HCaOCl (P63mc): theory against experiment

Lattice constant a. Calculations give 3.872 Å with r²SCAN. In the lab it is 3.864 Å (X-ray diffraction).

Lattice constant c. Calculations give 9.803 Å with r²SCAN. In the lab it is 9.904 Å (X-ray diffraction), 9.9 Å (Cd(OH)Cl type (C27)) and 9.904 Å (X-ray powder diffraction).